Simulation summary

Experiment gives BeTe (F-43m) a smallest direct gap of 4.2 eV. B3 beryllium telluride was studied in WC, where its calculated smallest direct gap equals 3.605 eV.
Within B3PW91, NaO$_2$Sc (R3m) is found to have a calculated smallest direct gap of 6.709 eV.
Within M06, BiSbSe$_3$ (Pmn2$_1$) is found to have a calculated smallest direct gap of 2.177 eV.
Within hybrid DFT (HSE06), rutile chromium(IV) oxide (P4$_2$/mnm) (remark: not the ground state; doubtful) is found to have a calculated smallest direct gap of 1.358 eV.
Within hybrid DFT (HSE06), Ag$_2$AlF$_6$Na (R-3) is found to have a calculated smallest direct gap of 4.636 eV.
AlF$_6$Rh (R-3) was studied in vdW-DF-C09, where its calculated smallest direct gap equals 1.907 eV.
Ge$_2$O$_8$TiZr (Imm2) (on the lattice of Hf2ZrTiO8) was studied in HISS, where its calculated smallest direct gap equals 3.545 eV.
CdMg$_2$Se$_4$Zn (I-42m) (on the lattice of Mg2CdZnS4) was studied in LC-ωPBE, where its calculated smallest direct gap equals 7.990 eV.
Within DFT (PBEsol), BaMg2SbBi (P3m1) (on the lattice of SrMg2SbBi) is found to have a calculated smallest direct gap of 1.144 eV.
In experiments on ZrNCl (R-3m), the smallest direct gap is 3.4 eV (at an unstated temperature, by optical absorption). Within vdW-DF3-opt1, FeOCl-type zirconium chloronitride is found to have a calculated smallest direct gap of 1.808 eV.
AlAs$_7$Ga$_6$ (I-4m2) was studied in GW (G0W0 from r²SCAN), where its calculated smallest direct gap equals 1.616 eV.
Within DFT (r2SCAN), Ag2PbBr4 (C2/m) (+1.5% biaxial strain in the (010) plane) (remark: doubtful: it relaxed to a cell whose proportions differ from the given one's by over 8%) is found to have a calculated smallest direct gap of 2.963 eV.
Within hybrid DFT (HSE06), AlGa$_3$InSb$_5$ (R3m) (+1% biaxial strain in the (0001) plane) is found to have a calculated smallest direct gap of 0.389 eV.
Within DFT (r2SCAN), gallium orthovanadate (GaVO$_4$) (I4$_1$/a) is found to have a calculated smallest direct gap of 3.020 eV.
Mg5CdO6 (Amm2) was studied in TPSS, where its calculated smallest direct gap equals 2.472 eV.
Within HSE03, As$_4$BeGeMgSi (I-4) is found to have a calculated smallest direct gap of 1.683 eV.
As$_2$BaCdSr (Cmc2$_1$) (-3% biaxial strain in the (001) plane) was studied in TASK, where its calculated smallest direct gap equals 1.604 eV.
Within hybrid DFT (HSE06), Lu$_4$O$_4$S$_3$ (Amm2) is found to have a calculated smallest direct gap of 2.894 eV and a hole mass (harmonic mean over directions) of 0.717 m_e.
Within DFT (PBEsol), MgAg2SnS4 (P-42m) is found to have a calculated smallest direct gap of 0.403 eV.
Within DFT (r2SCAN), AgCuFr$_2$Se$_4$Ti (C222) is found to have a calculated smallest direct gap of 1.974 eV.
Within hybrid DFT (HSE06), AlAs$_4$In$_2$Sc (R3m) is found to have a calculated smallest direct gap of 1.471 eV and a hole mass (harmonic mean over directions) of 0.299 m_e.
cubic mercury difluoride was studied in DFT (LDA), where its calculated smallest direct gap equals 0.679 eV.
Within DFT (LDA), AlSiS (R-3m) (+0.75% biaxial strain in the (0001) plane) is found to have a calculated smallest direct gap of 1.228 eV.
As measured, Mg3N2 (Ia-3) has a band gap of 2.8 eV. Mg3N2 (P63/mmc) was studied in AK13, where its calculated smallest direct gap equals 2.370 eV.
In the lab, LaCuOS (P4/nmm) shows a band gap of 3.14 eV (tetragonal layered LaCuOS-type, powder, optical absorption edge). Within GW (G0W0 from HSE06), lanthanum copper oxysulfide (LaCuOS) (P4/nmm) is found to have a calculated smallest direct gap of 3.060 eV.
Within rev-vdW-DF2, Ba$_4$BrIP$_2$ (P2/m) is found to have a calculated smallest direct gap of 1.201 eV.
MgPbP2 (I-42d) was studied in r²SCANh, where its calculated smallest direct gap equals 1.170 eV.
AlSiTe$_3$ (P-31m) was studied in DD-r²SCANH+SOC, where its calculated smallest direct gap equals 1.861 eV.
CsI$_4$In$_2$Tl (P2/m) (-0.5% uniaxial strain along [010]) was studied in hybrid DFT (HSE06), where its calculated smallest direct gap equals 2.752 eV.
Measurements on BP (F-43m) find a smallest direct gap of 4.25 eV (film, photo- and electroreflectance). Within GFN1-xTB (tight binding), wurtzite boron monophosphide (+1.6% uniaxial strain along [11-20]) is found to have a calculated smallest direct gap of 2.509 eV.
ordered Mg$_{0.2}$Cd$_{0.8}$S (R3m) (-3.6% biaxial strain in the (11-20) plane) was studied in rev-vdW-DF2, where its calculated smallest direct gap equals 1.162 eV.
PRuSe (P2$_1$/c) (at 6 GPa) was studied in N12-SX, where its calculated smallest direct gap equals 1.649 eV.